First-principles data

rock-salt VN (space group Fm-3m) was studied in DFT-r2SCAN (remark: doubtful: two programs disagree under PBEsol), where its polycrystalline shear modulus in the Voigt-Reuss-Hill approximation equals 175.8 GPa, its VRH Young's modulus equals 449.2 GPa, its elastic tensor component C11 equals 653.2 GPa, its VRH Poisson's ratio equals 0.278, its polycrystalline longitudinal sound velocity equals 9.569 km/s and its polycrystalline transverse sound velocity equals 5.311 km/s. Measurements on VN (Fm-3m) find a shear modulus of 159 GPa (isotropic average) and a Young's modulus of 380 GPa (cubic, 298 K). Measurements on VN (Fm-3m) find a Poisson's ratio of 0.256 (film, VRH average of measured elastic constants). Measurements on VN (cubic, Fm-3m) find a C11 of 537 GPa (epitaxial single-crystal film on MgO(001), 2.6 um thick, SAW velocity directional variation).
strontium hafnate (SrHfO3) (space group Imma) was studied in AM05, where its theoretical band-gap energy equals 4.01 eV. When SrHfO3 (cubic perovskite, Pm-3m) is measured, the band gap is 6.1 eV.
Within DFT-PBE, TaGe (space group P63/mmc) (remark: without LO-TO splitting) is found to have a highest Γ-point phonon frequency of 293 cm-1.
Within DFT-PBEsol, GeSi5 (space group Pm) is found to have a mh* (harmonic average over directions) of 0.200 m0.